At the PBEsol level, MoTiTe4 (P4/mmm) shows a unit-cell edge length a of 4.738 Å, a c of 6.666 Å, a mass per unit volume of 7.258 g/cc, a mean nearest-neighbour distance of 2.884 Å, a d$_{min}$(Ti–first shell) of 2.915 Å and a maximum first-shell Ti–neighbour separation r$_{max}$ of 2.915 Å.

At the PBE+U level, LiAgMnF4 (P4122) shows a unit-cell edge length a of 6.539 Å and a c of 8.971 Å.

According to LDA, a sheet of Bi3Sb3SeS2Te6 has a unit-cell edge length a of 7.218 Å, a mean nearest-neighbour distance of 2.905 Å, a thickness between the outermost atoms of 7.297 Å, a d$_{min}$(Sb–first shell) of 2.959 Å and a maximum first-shell Sb–neighbour separation r$_{max}$ of 3.121 Å.

According to PBE, MoW$_3$ (P2/m, no. 10) ((100) in-plane biaxial strain of -1.6%) has a unit-cell edge length a of 2.797 Å, a cell length b of 4.411 Å, a c of 5.180 Å, a mass per unit volume of 17.07 g/cc, a mean nearest-neighbour distance of 2.708 Å and a d$_{min}$(W–first shell) of 2.707 Å.

According to r2SCAN, MoWO$_6$ (P2$_1$, no. 4) ((001) in-plane biaxial strain of -1%) has a unit-cell edge length a of 3.898 Å, a cell length b of 7.519 Å, a c of 7.562 Å, a mass per unit volume of 5.630 g/cc, a mean nearest-neighbour distance of 1.778 Å and a d$_{min}$(W–first shell) of 1.780 Å.

At the r2SCAN level, V$_3$Ta$_5$N$_8$ (Fmm2, no. 42) shows a unit-cell edge length a of 5.614 Å, a cell length b of 11.53 Å, a c of 9.935 Å, a mass per unit volume of 12.08 g/cc, a mean nearest-neighbour distance of 2.154 Å and a d$_{min}$(N–first shell) of 2.138 Å.

At the PBEsol level, Ti$_2$LaNaO$_6$ (P4/mmm, no. 123) (uniaxially strained by +1.2% along [010]) shows a unit-cell edge length a of 3.873 Å, a c of 7.776 Å, a mass per unit volume of 5.035 g/cc, a mean nearest-neighbour distance of 2.074 Å, a d$_{min}$(La–first shell) of 2.640 Å and a maximum first-shell La–neighbour separation r$_{max}$ of 2.759 Å.

At the PBE level, In$_5$Tl$_4$Fe$_4$Dy$_{11}$ (Cmmm, no. 65) shows a unit-cell edge length a of 14.43 Å, a cell length b of 21.52 Å and a c of 3.738 Å.

At the PBE level, AlIn$_2$AsSb$_2$ (Pm, no. 6) ((010) in-plane biaxial strain of -0.5%) shows a unit-cell edge length a of 7.741 Å, a cell length b of 4.491 Å, a c of 10.95 Å, a mass per unit volume of 5.015 g/cc, a mean nearest-neighbour distance of 2.663 Å and a d$_{min}$(Al–first shell) of 2.597 Å.

At the PBEsol level, rhombohedral BiAlO3 (R3c) (+1.2% uniaxial strain along [0001]) shows a unit-cell edge length a of 5.367 Å, a c of 13.46 Å, a mass per unit volume of 8.429 g/cc, a mean nearest-neighbour distance of 1.972 Å, a d$_{min}$(O–first shell) of 1.886 Å and a strain averaged over the two transverse directions of -0.140 %. Experimentally, unstrained BiAlO3 (R3c) has a = 5.375, c = 13.391 Å (powder). Experimentally, unstrained BiAlO3 (perovskite, R3c) has a density of 8.201 g/cm³ (from unit-cell volume).

According to PBE, Al$_2$InPAs$_2$ (Imm2, no. 44) ((010) in-plane biaxial strain of -2.4%) has a unit-cell edge length a of 4.009 Å, a cell length b of 12.46 Å, a c of 5.666 Å, a mass per unit volume of 4.101 g/cc, a mean nearest-neighbour distance of 2.423 Å and a d$_{min}$(P–first shell) of 2.368 Å.

According to PBEsol, VZrTe$_8$ (P422, no. 89) has a unit-cell edge length a of 6.432 Å, a c of 6.891 Å, a mass per unit volume of 6.774 g/cc, a mean nearest-neighbour distance of 2.827 Å, a d$_{min}$(Te–first shell) of 2.815 Å and a maximum first-shell Te–neighbour separation r$_{max}$ of 2.936 Å.

According to PBE+D3(BJ), epsilon-InSe ((0001) in-plane biaxial strain of -1.5%) has a unit-cell edge length a of 3.964 Å, a c of 16.74 Å, a mass per unit volume of 5.650 g/cc, a mean nearest-neighbour distance of 2.642 Å, a d$_{min}$(Se–first shell) of 2.641 Å and a maximum first-shell Se–neighbour separation r$_{max}$ of 2.642 Å. In the lab, unstrained InSe (P-6m2) shows a = 4.005, c = 16.64 Å (X-ray diffraction). In the lab, unstrained InSe (phase not stated) shows a density of 5.55 g/cm³.

According to PBEsol, ZnCoO$_3$ (R$\bar{3}$, no. 148) has a unit-cell edge length a of 4.884 Å, a c of 13.51 Å, a mass per unit volume of 6.150 g/cc, a mean nearest-neighbour distance of 1.878 Å, a d$_{min}$(O–first shell) of 1.855 Å and a maximum first-shell O–neighbour separation r$_{max}$ of 1.967 Å.

According to r2SCAN, Ir$_2$Si (P6$_3$/mmc, no. 194) has a unit-cell edge length a of 4.163 Å, a c of 5.461 Å, a mass per unit volume of 16.72 g/cc, a mean nearest-neighbour distance of 2.512 Å, a d$_{min}$(Si–first shell) of 2.403 Å and a maximum first-shell Si–neighbour separation r$_{max}$ of 2.403 Å. When Ir2Si (Pnma) is measured, the density is 17.066 g/cm³ (X-ray).

At the LDA level, orthorhombic WP$_2$ (uniaxially strained by -1.2% along [100]) shows a unit-cell edge length a of 3.096 Å, a cell length b of 11.10 Å, a c of 4.952 Å, a mass per unit volume of 9.593 g/cc, a mean nearest-neighbour distance of 2.255 Å and a d$_{min}$(W–first shell) of 2.455 Å. When WP2 (orthorhombic Cmc2_1, Cmc21) is measured, a = 3.164, c = 4.98 Å (powder X-ray diffraction, on the paper's own axes). When unstrained WP2 (MoP2 type, Cmc21) is measured, the density is 9.17 g/cm³.